DFT results

tetragonal TaPt4 intermetallic (space group I4/m); r2SCAN; volume: 15.6 Å^3/atom
tetragonal thallium bismuth chloride (Tl3BiCl6) (space group P4_2/m); r2SCAN+rVV10; volume: 29.0 Å^3/atom
monoclinic Ag2CdGeTe3Se (space group Cm); r2SCAN+rVV10; volume: 30.1 Å^3/atom
CaAu3Sn2 (space group Pnma); r2SCAN; volume: 24.1 Å^3/atom
cubic SrCuGa intermetallic (space group P2_13); r2SCAN+rVV10; volume: 23.2 Å^3/atom
Rb2ZrO(P2O7) (space group Pnma); r2SCAN; volume: 18.3 Å^3/atom
tetragonal MoB; r2SCAN; volume: 10.3 Å^3/atom; vs experimental value: volume = 10.23 Å³/atom (diffraction)
triclinic calcium platinum vanadium oxide (Ca3PtV12O32) (space group P1); HSE06; volume: 13.2 Å^3/atom